{"formula": "RuVO4", "sg": "Cmmm", "case": "(100) slab, 13.0 Å film", "xc": "optB88-vdW", "average DOS within approximately ±0.2 eV of the Fermi level [states/eV per atom]": 0.547}
{"formula": "WC-type MoP", "case": "(11-20) slab, 8.0 Å film", "xc": "vdW-DF-C09", "work function [eV]": 4.6}
{"formula": "B1 CsF", "case": "(110) slab, 8.5 Å film", "xc": "DFT (PBEsol)", "E_vac − E_CBM [eV]": 0.8}
{"formula": "PbSnSTe", "sg": "R3m", "case": "(11-20) slab, 8.8 Å film", "xc": "revTPSS", "E_vac − E_VBM [eV]": 4.6}
{"formula": "Zr3Ag", "sg": "P4/mmm", "case": "zinc replacing silver (Zn_Ag), under -1% of biaxial strain in the (001) plane, 1 in 8", "xc": "r2SCAN meta-GGA", "average DOS within approximately ±0.4 eV of the Fermi level [states/eV per atom]": 1.122}
{"formula": "orthorhombic LiGaS2", "xc": "PET-OMAD-S (machine-learned potential)", "V/N [Å3/atom]": 20, "measured": "volume 19.90 Å³/atom (diffraction)"}
{"formula": "CaCuP", "sg": "P63/mmc", "case": "neutral Cu-on-P antisite, 24-atom cell, from the pure elements", "xc": "DFT-LDA", "E_f [eV]": 3.2}
{"formula": "LaTh3Zn2", "sg": "Fmm2", "case": "(110) surface, 4.8 Å film", "xc": "DFT (PBEsol)", "remark": "doubtful", "average DOS within approximately ±0.2 eV of the Fermi level [states/eV per atom]": 1.375}
{"formula": "CaMg4O5", "sg": "R-3m", "case": "neutral calcium-on-magnesium antisite (Ca_Mg) (site 2 of 2), 40-atom cell, from the pure elements", "xc": "DFT (PBEsol)", "E_f [eV]": 0.2}
{"formula": "HfSSe", "case": "two-dimensional crystal", "xc": "HSEsol", "E_vac − E_CBM [eV]": 5.1}
{"formula": "Cu2InGaS4", "sg": "I-4", "case": "manganese replacing copper (Mn_Cu) (site 1 of 2), 1 in 8", "xc": "DFT (PBE)", "substitution energy [eV]": 0.6}
{"formula": "GaAl2P3", "sg": "P3m1", "case": "(11-20) slab, 7.7 Å film", "xc": "revPBE", "calculated electronic band gap [eV]": 1.4}